formula, symmetry, system, method, result, experiment
covellite CuS, -, -, DFT-PBEsol, a-axis length 3.743 Å; c-axis length 16.19 Å, "a = 3.8, c = 16.43 Å"
Pb3SnO4, Pm, -, PBE+D3(BJ), a-axis length 5.577 Å; unit cell dimension b 4.655 Å; c-axis length 5.834 Å; crystal density 8.862 g/cm³; mean NN distance 2.210 Å; interaxial angle β in the conventional cell 95.68 deg, -
CuInAl, Amm2, -, DFT-PBE, a-axis length 9.041 Å; unit cell dimension b 5.128 Å; c-axis length 9.099 Å, -
TiMoS4, P-6m2, "In substituting for Ti, 1 in 4", r²SCAN+D3(BJ), a-axis length 3.268 Å; c-axis length 12.18 Å; average bond length at the dopant site (6 nearest neighbors) 2.560 Å; relative change in mean atomic volume 1.900 %, -
ordered InP0.25As0.75, Pmm2, "S atom occupying an As lattice site (SAs) (site 1 of 2), 1-in-12 replacement", DFT-PBEsol, a-axis length 4.273 Å; unit cell dimension b 8.549 Å; c-axis length 6.050 Å; average bond length at the dopant site (4 nearest neighbors) 2.646 Å; relative change in mean atomic volume 0.469 %, -
Cs3Rb3Cl3IBr2, Cmm2, "Te atom occupying a Br lattice site (TeBr), 1-in-6 replacement", DFT-PBEsol, a-axis length 5.815 Å; unit cell dimension b 17.45 Å; c-axis length 8.377 Å; average bond length at the dopant site (14 nearest neighbors) 3.908 Å; relative change in mean atomic volume 1.015 %, -
orthorhombic CrVO4, Cmcm, -, DFT-PBE, a-axis length 5.585 Å; unit cell dimension b 8.355 Å; c-axis length 6.103 Å; crystal density 3.893 g/cm³; mean NN distance 1.763 Å; average bond length from Cr to its 6 closest atoms 1.992 Å, "a = 5.568, b = 8.208, c = 5.977 Å (diffraction, on the paper's own axes)"
HfGeO4, Cmmm, "Ga atom occupying a Ge lattice site (GaGe), 1-in-4 replacement", DFT (LDA), a-axis length 6.478 Å; unit cell dimension b 6.584 Å; c-axis length 3.042 Å; average bond length at the dopant site (6 nearest neighbors) 1.999 Å; relative change in mean atomic volume 1.120 %, -
RbLaF4, R-3m, -, DFT (LDA), a-axis length 4.152 Å; c-axis length 21.31 Å; crystal density 4.703 g/cm³; mean NN distance 2.398 Å; shortest interatomic distance d_min 2.252 Å, -
MnSTe, Pca21, -, DFT-PBEsol, a-axis length 5.893 Å; unit cell dimension b 5.872 Å; c-axis length 5.899 Å; crystal density 6.983 g/cm³; mean NN distance 2.384 Å; shortest interatomic distance d_min 2.293 Å, -
thortveitite (Sc2Si2O7), -, "Ti atom occupying a Sc lattice site (TiSc), 1-in-6 replacement", DFT-PBEsol, a-axis length 6.461 Å; unit cell dimension b 8.481 Å; c-axis length 4.690 Å; average bond length at the dopant site (6 nearest neighbors) 2.062 Å; relative change in mean atomic volume -0.833 %, -
CoNi3Si8, Pm-3m, -, DFT-PBE, a-axis length 5.405 Å, -